- As5Ga7Sb2 (P1), As(Sb) (q = 0) (site 2 of 2), calculated in a cell of 28 atoms: GW (G0W0 from r²SCAN) theoretical widest DOS gap near the Fermi level EF 0.919 eV, theoretical ε(lowest unoccupied) − ε(highest occupied) 0.919 eV
- wurtz-stannite Cu2HgS4Si, C(S) (site 3 of 3), dopant: C, 6.25%: DFT (PBEsol) theoretical widest DOS gap near the Fermi level EF 0.594 eV, theoretical ε(lowest unoccupied) − ε(highest occupied) 0.051 eV
- CdP2Rb4 (R-3m), Si(P), 1 of 8 replaced: hybrid DFT (HSE06) (remark: doubtful) theoretical widest DOS gap near the Fermi level EF 0.776 eV, theoretical ε(lowest unoccupied) − ε(highest occupied) 0.776 eV
- CCdN2 (R-3m), Mn(Cd), 1 of 13 replaced: r²SCAN+rVV10 theoretical widest DOS gap near the Fermi level EF 2.125 eV, theoretical ε(lowest unoccupied) − ε(highest occupied) 2.125 eV
- STe (P212121), Bi(Te) (site 2 of 2), 1 of 16 replaced: DFT-LDA theoretical widest DOS gap near the Fermi level EF 0.539 eV, theoretical ε(lowest unoccupied) − ε(highest occupied) 0.000 eV
- Mo2S3Se (Pmc21), neutral S vacancy (site 2 of 3), 24-atom cell: r²SCAN+D3(BJ) theoretical widest DOS gap near the Fermi level EF 0.260 eV, theoretical ε(lowest unoccupied) − ε(highest occupied) 0.260 eV; vs observed: Mo2S3Se (alloy, P63/mmc): optical gap 1.79 eV (1 layer, photoluminescence)
- Cl15CoZr6 (Im-3m), Cu(i) (q = 0), calculated in a cell of 44 atoms: DFT (PBEsol) theoretical widest DOS gap near the Fermi level EF 0.943 eV, theoretical ε(lowest unoccupied) − ε(highest occupied) 0.000 eV
- Hg2MgTe3 (Cm), Se(Te) (next to 2 Hg and 2 Mg), 1 of 18 replaced: HISS theoretical widest DOS gap near the Fermi level EF 1.400 eV, theoretical ε(lowest unoccupied) − ε(highest occupied) 1.400 eV
- KLaSe4Si (P21), Vac(Se) (q = 0) (site 2 of 4), calculated in a cell of 28 atoms: TPSSh theoretical widest DOS gap near the Fermi level EF 2.461 eV, theoretical ε(lowest unoccupied) − ε(highest occupied) 2.461 eV
- BeCrLa3S7 (P63): DFT (r2SCAN) (remark: not the ground state) theoretical widest DOS gap near the Fermi level EF 1.432 eV, theoretical ε(lowest unoccupied) − ε(highest occupied) 1.432 eV
- Mg2S5SeZn4 (Cm): DD-RSH-CAM theoretical widest DOS gap near the Fermi level EF 4.044 eV, theoretical ε(lowest unoccupied) − ε(highest occupied) 4.044 eV
- ordered In0.75Al0.25P0.5As0.5 (P3m1): sX-LDA theoretical widest DOS gap near the Fermi level EF 0.727 eV, theoretical ε(lowest unoccupied) − ε(highest occupied) 0.727 eV
- TiGeO4 (Cm), neutral O vacancy (site 7 of 8), 36-atom cell: DFT (r2SCAN) theoretical widest DOS gap near the Fermi level EF 2.037 eV, theoretical ε(lowest unoccupied) − ε(highest occupied) 2.037 eV
- Ga2Se2Te (I41md): DD-PBE0 theoretical widest DOS gap near the Fermi level EF 2.698 eV, theoretical ε(lowest unoccupied) − ε(highest occupied) 2.698 eV
- As5In7Sb3Ti (Cm), pair in the far arrangement: HISS theoretical widest DOS gap near the Fermi level EF 0.726 eV, theoretical ε(lowest unoccupied) − ε(highest occupied) 0.726 eV, total spin moment ms of the cell 2 Bohr magnetons, maximum site-projected spin moment 0.921 Bohr magnetons
- ordered Cd0.5Zn0.5S0.5Se0.5 (Pm): DD-RSH-CAM theoretical widest DOS gap near the Fermi level EF 2.272 eV, theoretical ε(lowest unoccupied) − ε(highest occupied) 2.272 eV; vs observed: Cd0.5Zn0.5S0.5Se0.5 (wurtzite, P63mc): band gap 2.45 eV (film, 300 K, optical transmission)
- Cs5AuO2Se (P4/mmm), Pb substituting for Au, 1 in 4: hybrid DFT (HSE06) theoretical widest DOS gap near the Fermi level EF 1.074 eV, theoretical ε(lowest unoccupied) − ε(highest occupied) 1.074 eV, total spin moment ms of the cell 1 Bohr magnetons, maximum site-projected spin moment 0.160 Bohr magnetons
- Ba2O6SnTi (Amm2): DD-RSH-CAM theoretical widest DOS gap near the Fermi level EF 5.019 eV, theoretical ε(lowest unoccupied) − ε(highest occupied) 5.019 eV
- Ag2S3 (Fdd2), Cu substituting for Ag, 1 in 12: B1WC theoretical widest DOS gap near the Fermi level EF 2.092 eV, theoretical ε(lowest unoccupied) − ε(highest occupied) 2.092 eV
- BeTe4Zn3 (I-42m), P(Te), 1 of 16 replaced: hybrid DFT (HSE06) theoretical widest DOS gap near the Fermi level EF 2.650 eV, theoretical ε(lowest unoccupied) − ε(highest occupied) 0.000 eV
- B2CS (I-42d), In substituting for B, 1 in 32: r²SCAN+rVV10 (remark: doubtful: the cell isn't fully relaxed) theoretical widest DOS gap near the Fermi level EF 1.420 eV, theoretical ε(lowest unoccupied) − ε(highest occupied) 1.420 eV
- double perovskite Sr2AlTaO6 (Fm-3m), Ir substituting for Al, 1 in 4: DD-PBE0 theoretical widest DOS gap near the Fermi level EF 4.692 eV, theoretical ε(lowest unoccupied) − ε(highest occupied) 4.692 eV
- titanite-type CaGe2O5 (C2/c), Re(Ca), dopant: Re, 16.7%: DD-RSH-CAM theoretical widest DOS gap near the Fermi level EF 2.313 eV, theoretical ε(lowest unoccupied) − ε(highest occupied) 1.810 eV, total spin moment ms of the cell 3 Bohr magnetons
- BaN3W (C2/m): DFT (PBEsol) theoretical widest DOS gap near the Fermi level EF 1.141 eV, theoretical ε(lowest unoccupied) − ε(highest occupied) 1.141 eV